DFT results

* Ca$_2$LaO$_6$Ta in R$\bar{3}$, No. 148, under 5 GPa: optB88-vdW volume 14.0 Å³ per atom
* GaAl2N3 in Imm2: DFT (LDA) volume 10.6 Å³ per atom
* BInTi$_3$ in Pm$\bar{3}$m, No. 221: DFT (LDA) volume 15.3 Å³ per atom
* In2Ga3AlP6 in P-4m2: SG4 volume 21.7 Å³ per atom
* B2 TiRu in Pm-3m: PET-OMAD-S (machine-learned potential) volume 14.1 Å³ per atom [observed: volume = 14.47 Å³/atom (diffraction)]
* ordered ScAl$_{0.5}$In$_{0.5}$O$_3$ in P2$_1$/c, No. 14: DFT-PBEsol volume 10.5 Å³ per atom
* ordered PbHg$_2$S$_{0.5}$Te$_{2.5}$ in P3m1, No. 156: DFT (LDA) volume 34.9 Å³ per atom
* BIMg$_2$N$_2$ in C2/c, No. 15: SCAN+rVV10 volume 16.2 Å³ per atom